First-principles data

kieserite-type MnSeO₄·H₂O was studied in r²SCAN+U+rVV10, where its maximum local moment m_max equals 4.22 μB, its magnetic polarization J equals 0.00 T and its E(lowest non-FM order) − E(FM) equals -8 meV per magnetic atom. GdCoSi₂ [Cmcm, #63] was studied in r²SCAN, where its maximum local moment m_max equals 7.08 μB, its magnetic polarization J equals 0.00 T, its Fermi-level spin polarization magnitude equals 0.0 % and its E(lowest non-FM order) − E(FM) equals -12 meV per magnetic atom. Nb2Co3Si [P63/mmc] was studied in r²SCAN (remark: the magnetic order is undecided), where its maximum local moment m_max equals 0.59 μB, its magnetic polarization J equals 0.00 T, its Fermi-level spin polarization magnitude equals 0.0 % and its E(lowest non-FM order) − E(FM) equals -3 meV per magnetic atom. Within r²SCAN, GdPdPt2 [P4/mmm] is found to have a maximum local moment m_max of 7.01 μB, a magnetic polarization J of 0.00 T, a Fermi-level spin polarization magnitude of 0.0 % and an E(lowest non-FM order) − E(FM) of -4 meV per magnetic atom. Gd₂Re₂Ge₂C [C2/m, #12] was studied in r²SCAN, where its maximum local moment m_max equals 7.01 μB, its magnetic polarization J equals 0.00 T, its Fermi-level spin polarization magnitude equals 0.0 % and its E(lowest non-FM order) − E(FM) equals -2 meV per magnetic atom. Within r²SCAN, NdMnIr₃B [P6/mmm, #191] (remark: 4f moments left out) is found to have a maximum local moment m_max of 3.65 μB, a magnetic polarization J of 0.00 T, a Fermi-level spin polarization magnitude of 0.0 % and an E(lowest non-FM order) − E(FM) of -86 meV per magnetic atom. α-Co [P6₃/mmc, #194] was studied in r²SCAN, where its maximum local moment m_max equals 1.89 μB, its magnetic polarization J equals 1.92 T, its Fermi-level spin polarization magnitude equals 68 % and its E(lowest non-FM order) − E(FM) equals 141 meV per magnetic atom. In the lab, it shows an ordered moment of 1.71 μB (powder, for Co) and a saturation magnetisation of 1.817 T (low-temperature limit). GdMg₂Rh₅B₂ [Cmmm, #65] was studied in r²SCAN, where its maximum local moment m_max equals 7.01 μB, its magnetic polarization J equals 0.60 T, its Fermi-level spin polarization magnitude equals 3 % and its E(lowest non-FM order) − E(FM) equals 1 meV per magnetic atom. quadruple perovskite Cu₃Mn₄ThO₁₂ was studied in PBE+U, where its maximum local moment m_max equals 3.25 μB, its magnetic polarization J equals 0.62 T, its Fermi-level spin polarization magnitude equals 33 % and its E(lowest non-FM order) − E(FM) equals 34 meV per magnetic atom. Measurements on it find a saturation moment per atom of 0.645 μB (distorted perovskite, NaMn7O12 type, 4.2 K, magnetisation isotherms). Li₄Fe₂Zr₂O₉ [Pmma, #51] was studied in r²SCAN+U, where its maximum local moment m_max equals 3.95 μB, its magnetic polarization J equals 0.00 T and its E(lowest non-FM order) − E(FM) equals -178 meV per magnetic atom. NaMnSe2 [P3m1] was studied in r²SCAN+rVV10, where its maximum local moment m_max equals 3.98 μB, its magnetic polarization J equals 0.48 T, its Fermi-level spin polarization magnitude equals 100 % and its E(lowest non-FM order) − E(FM) equals 5 meV per magnetic atom. NiInF₆ [P1̄, #2] was studied in r²SCAN+U (remark: the magnetic order is undecided), where its maximum local moment m_max equals 0.94 μB, its magnetic polarization J equals 0.12 T and its E(lowest non-FM order) − E(FM) equals 0.0 meV per magnetic atom.